Calculations on CaCu2O3 (space group C2/c) with r²SCAN+U yield a net magnetic moment of 0.00 μB/atom.
With HSE06, we obtain for Hf4Zr3GeO16 (space group P-4m2) a volume of 10.9 Å³/atom.
With r2SCAN, we obtain for CsKCoH3 (space group C2/m) a volume of 28.2 Å³/atom.
With r²SCAN+rVV10, we obtain for Sn2Ge2Sb5 (space group R-3m) a formation energy of 0.03 eV/atom.
Calculations on Ti3Ta3N5 (space group P63mc) with r2SCAN yield a shear modulus of 162.4 GPa and a Young's modulus of 414 GPa.
Calculations on Nb3Fe3C (space group Fd-3m) (temperature: 300) with r2SCAN yield a share of the heat-carrying phonons' scattering that is by four-phonon collisions at 300 K by the Boltzmann equation in r2SCAN of 4.0 % and a free path beyond which half of the heat is carried at 300 K by the Boltzmann equation in r2SCAN of 82.8 nm.
With r²SCAN+U+rVV10, we obtain for Co2HfSnO6 (space group R3) a theoretical band gap of 2.71 eV.
With r2SCAN, we obtain for SrGe2O4 (space group P-1) a formation energy of -2.15 eV/atom.
Calculations on Ti3AuSb5 (space group Pnma) with r²SCAN+rVV10 yield a density of 8.35 g/cm³, an energy above competing phases of 57 meV/atom, a cohesive energy of 4.02 eV/atom and a states at Fermi level of 0.58 per eV per atom.
With r²SCAN+U, we obtain for NaTlRhMo2O3(PO4)3 (space group P1) a formation energy of -2.07 eV/atom.
With r²SCAN+U, we obtain for Zn2CoO4 (space group I-42d) a largest atomic moment of 3.00 μB, a magnetisation of 0.00 T and a lead of parallel spins over the best other order of -48.6 meV per magnetic atom.
Calculations on Be3Al6GeSi2N12 (space group Pc) with r2SCAN yield a density of 3.53 g/cm³, an energy above competing phases of 21 meV/atom and a cohesive energy of 5.70 eV/atom.
Calculations on Cu2CdMn3O8 (space group P4332) with r²SCAN+rVV10 yield a theoretical band gap of 0.57 eV.
With r²SCAN+rVV10, we obtain for Ag2InAs (space group P63/mmc) a net magnetic moment of 0.00 μB/atom.
Calculations on ScVO4 (space group P21212) with HSE06 yield a theoretical band gap of 4.23 eV. Measurements on ScVO4 (I41/amd) find an optical gap of 3.49 eV (77 K, lowest band of the luminescence excitation spectrum).
With r2SCAN, we obtain for Ba2NiAlN3 (space group P21/c) a density of 5.21 g/cm³, an energy above competing phases of 34 meV/atom and a cohesive energy of 4.70 eV/atom.
With PBEsol, we obtain for La2MnGa10 (space group I4/mmm) a bulk modulus of 79 GPa.
With HSE06, we obtain for BaClF5 (space group I4/mcm) a theoretical least direct gap of 4.05 eV.
With r²SCAN+rVV10, we obtain for MnZn2Ga2P4 (space group Cm) a volume of 18.3 Å³/atom.
With r²SCAN+rVV10, we obtain for NiScAlS4 (space group P4/nmm) a density of 3.53 g/cm³, an energy above competing phases of 186 meV/atom, a cohesive energy of 4.80 eV/atom and a states at Fermi level of 0.15 per eV per atom.
With r2SCAN, we obtain for BaCrRuH6 (space group Cc) a theoretical band gap of 0.69 eV.
Calculations on AgNOF4 (space group P21/m) with r2SCAN yield a net magnetic moment of 0.00 μB/atom.
Calculations on Si2Sb3 (space group Cmce) with r²SCAN+rVV10 yield a net magnetic moment of 0.00 μB/atom.
Calculations on Co7Al6 (space group I4/mmm) with PBEsol yield a formation energy of -0.54 eV/atom.